Compound & Space group & Method & Calculated electronic band gap [eV] & experimental value \\
\hline
YFe$_{4}$B & #191 & r2SCAN meta-GGA & 0.00 & - \\
Ga$_{7}$AlP$_{8}$ & #216 & r²SCAN+rVV10 & 1.80 & - \\
LiBaAl$_{3}$N$_{4}$ & #84 & HSE06 hybrid DFT & 3.46 & - \\
2H-WSe$_{2}$ & - & r²SCAN+rVV10 & 1.12 & band gap 1.2 eV (indirect) \\
W$_{2}$Re$_{3}$O$_{2}$N$_{8}$H$_{5}$ & #1 & r²SCAN+rVV10 & 0.53 & - \\
Mg2Zn9GaSe12 & Pm & HSEsol & 0.78 & - \\
C$_{8}$H & #164 & HSE06 hybrid DFT & 4.80 & - \\
MgNbO3 & P-1 & r²SCANh & 1.55 & - \\
Cs$_{4}$BaSrTh$_{2}$O$_{8}$ & #12 & HSE06 hybrid DFT & 3.58 & - \\
GaCrSe$_{3}$ & #159 & HSE06 hybrid DFT & 1.65 & - \\
ScZr2V3N3 & P4/mmm & r2SCAN meta-GGA & 0.00 & - \\
ReSi & #198 & HSE06 hybrid DFT & 0.00 & band gap 0 eV (FeSi type, a metal, no gap) \\
Ba$_{5}$In$_{4}$Se$_{3}$ & #139 & r2SCAN meta-GGA & 0.00 & - \\
Nb6I13F & Cc & HSE06 hybrid DFT & 0.91 & - \\
KLiO & #64 & HSE06 hybrid DFT & 4.27 & - \\
Mg$_{2}$Ti$_{3}$Pt$_{23}$ & #123 & r2SCAN meta-GGA & 0.00 & - \\
Y$_{12}$Ta$_{2}$WTcO$_{28}$ & #3 & HSE06 hybrid DFT & 2.77 & - \\
BiAuO$_{2}$ & #63 & HSE06 with spin-orbit coupling & 0.91 & - \\
BaCu$_{2}$SnSeS$_{3}$ & #40 & r2SCAN meta-GGA & 1.00 & BaCu2SnSeS3 (P31): band gap 1.8 eV \\
Hf$_{2}$CuAl$_{3}$ & #194 & r2SCAN meta-GGA & 0.00 & - \\
K$_{2}$Zn$_{3}$Se$_{4}$ & #115 & HSE06 hybrid DFT & 2.15 & K2Zn3Se4 (P2/c): band gap 3.0 eV (powder, diffuse reflectance) \\
Ti$_{6}$NbV$_{7}$S$_{26}$ & #147 & HSE06 hybrid DFT & 0.36 & - \\
Li$_{3}$FeN$_{2}$ & #72 & HSE06 hybrid DFT & 3.12 & - \\
chalcopyrite InAlAs$_{2}$ & - & an optimally tuned hybrid with spin-orbit coupling & 1.60 & - \\